Calculations on ScPb2AsO6 (space group Fm-3m) with GGA-PBE yield a hole mass (harmonic mean over directions) of 0.555 m_e.
With r²SCAN, we obtain for AlGaP2S8 (space group C2) a hole mass (harmonic mean over directions) of 0.801 m_e.
With GGA-PBEsol, we obtain for Hf3ZrO8 (space group P1) ([010], [001] shear strain component = +3%) (remark: doubtful) a hole mass (harmonic mean over directions) of 2.664 m_e.
With GGA-PBE, we obtain for Cd5Pb3Te8 (space group Cm) (at the lattice parameters of Cd5Hg3Te8) a hole mass (harmonic mean over directions) of 0.470 m_e.
Calculations on Al3P2As (space group Imm2) with GGA-PBE yield a hole mass (harmonic mean over directions) of 0.309 m_e, a shear modulus (Hill average) of 44.62 GPa, a Young's modulus (Hill average) of 112.3 GPa, a Poisson's ratio (Hill average) of 0.258 and a Vickers hardness (empirical estimate) of 6.738 GPa.
With DFT-LDA, we obtain for W2Se3Te (space group P3m1) a hole mass (harmonic mean over directions) of 1.053 m_e.
Calculations on Li8S3O (space group Pm-3m) with GGA-PBE yield a hole mass (harmonic mean over directions) of 0.797 m_e.
Calculations on YLuSe2F2 (space group R-3m) (+1.6% biaxial strain in the (0001) plane, other dimensions held) with GGA-PBEsol yield a hole mass (harmonic mean over directions) of 0.421 m_e, an energy relative to the unstrained cell of 5.335 meV/atom and a mean in-plane stress, positive in tension of 2.669 GPa.
With DFT-LDA, we obtain for an ultrathin sheet of mercury dichloride (HgCl2) a hole mass (harmonic mean over directions) of 1.341 m_e.
Calculations on NaMnAs (space group P4/nmm) (-1.2% equibiaxial strain in (110)) with TASK yield a hole mass (harmonic mean over directions) of 0.462 m_e and a largest spin moment on one atom of 3.999 μB. As measured, unstrained NaMnAs (P4/nmm) has an ordered moment of 4.01 μB (for Mn, at 14 K, by neutron diffraction).
With GGA-PBEsol, we obtain for InBN2 (space group P3m1) (on the lattice of GaBN2) a hole mass (harmonic mean over directions) of 0.643 m_e.
Calculations on MgI2O6 (space group P21) (+2.25% shear strain between [010] and [001]) with GGA-PBE (remark: doubtful) yield a hole mass (harmonic mean over directions) of 3.760 m_e.